Calculated properties

Formula, Space group, experiment, Theory, Remark, Result
ScAu2, I4/mmm, "a = 3.508, c = 8.725 Å (MoSi2 type)", BLYP, -, a 3.651 Å; length of lattice vector c 8.930 Å
Sr₂Si₅N₈, Pmn2₁, -, r2SCAN, -, a 5.697 Å; b 6.830 Å; length of lattice vector c 9.310 Å
ZrGeTe4, Cmc21, "a = 3.979, b = 15.93, c = 10.996 Å (150 K, diffraction, on the paper's own axes)", revPBE, it relaxed far from the starting structure, a 4.059 Å; b 23.539 Å; length of lattice vector c 11.245 Å
LaV₂Al₂₀, Fd-3m, "a = 14.623 Å (293 K, diffraction)", BLYP, -, a 14.805 Å